DFT results

At the r2SCAN+rVV10 level, KAl(CN$_{2}$)$_{2}$ (#62) shows a V/N of 15.8 Å^3/atom.
According to r²SCAN, CoSe (cobalt monoselenide) (#216) has a mean linear thermal expansion coefficient at 300 K within the full quasi-harmonic approximation (r2SCAN) of 6.6 ×10⁻⁶ K⁻¹, a fraction of the positive contribution to thermal expansion canceled by modes with negative Grüneisen parameters at 300 K (r2SCAN) of 28 % and a r2SCAN thermal pressure coefficient in the high-temperature limit of 1.24 MPa/K.
At the HSE06 level, HfO2 (P42/nmc) shows a V/N of 11.1 Å^3/atom. When HfO2 (P21/c) is measured, the volume is 11.53 Å³/atom (diffraction).
According to Ziman's formula (on r2SCAN's electron-phonon coupling, with PBEsol's spin-orbit correction), Hf$_{3}$B$_{4}$N (#166) (spin-orbit: if heavy) has a r2SCAN phonon-limited temperature coefficient of resistivity α at 300 K with any correction for spin-orbit coupling of 0.464 % per K.
At the r²SCAN level, Nb$_{2}$Ni(001) (#140) (spin-restricted) shows an E$_{surf}$ of 2.64 J m⁻².
At the r²SCAN level, Dy$_{3}$PbC(310) (#221) shows a work function of 2.91 eV.
At the r2SCAN, for the best-conducting or the mean polarisation level, ordered Ta$_{0.5}$Nb$_{0.5}$ (#221) (remark: above a zero of ε1 at 2.08 eV that is too damped to count) shows an energy ħω_pl of the lowest plasma resonance (highest-conductivity or mean polarisation) of 11.30 eV.
According to r²SCAN, La$_{2}$BeSiO$_{6}$ (#5) has a V/N of 12.9 Å^3/atom.